Simulation summary

We ran revPBE on B1 calcium telluride (uniaxial strain ε = -2% along [001]) and found that its computed bandgap energy is 1.45 eV. In the lab, unstrained CaTe (Fm-3m) shows an optical gap of 4.1 eV.
We ran HSE06@PBE on GeSi2N4 (space group Pm) (under 20 GPa pressure) and found that its computed bandgap energy is 5.71 eV.
We ran DFT (PBEsol) on InAl3O6 (space group R3) (+2% biaxial strain in (0001), no Poisson relaxation) and found that its computed bandgap energy is 3.30 eV.
When Pb2ZnSe3 (space group P-3m1) is calculated with DFT (PBE), the computed bandgap energy is 0.00 eV.
We ran hybrid DFT (HSE06) on PbTiO2S (space group P4/mmm) and found that its computed bandgap energy is 0.73 eV.
When Ga3AlP2As2 (space group Amm2) (uniaxial strain ε = -1.2% along [010]) is calculated with DFT (PBE), the computed bandgap energy is 1.00 eV.
When CdHgSTe (space group P3m1) (under biaxial strain of +1% in the (0001) plane) is calculated with DFT (PBEsol), the computed bandgap energy is 0.00 eV.
When zinc germanium nitride (space group R3m) is calculated with revPBE, the computed bandgap energy is 0.00 eV. In experiments on ZnGeN2 (Pna21), the band gap is 3.2 eV.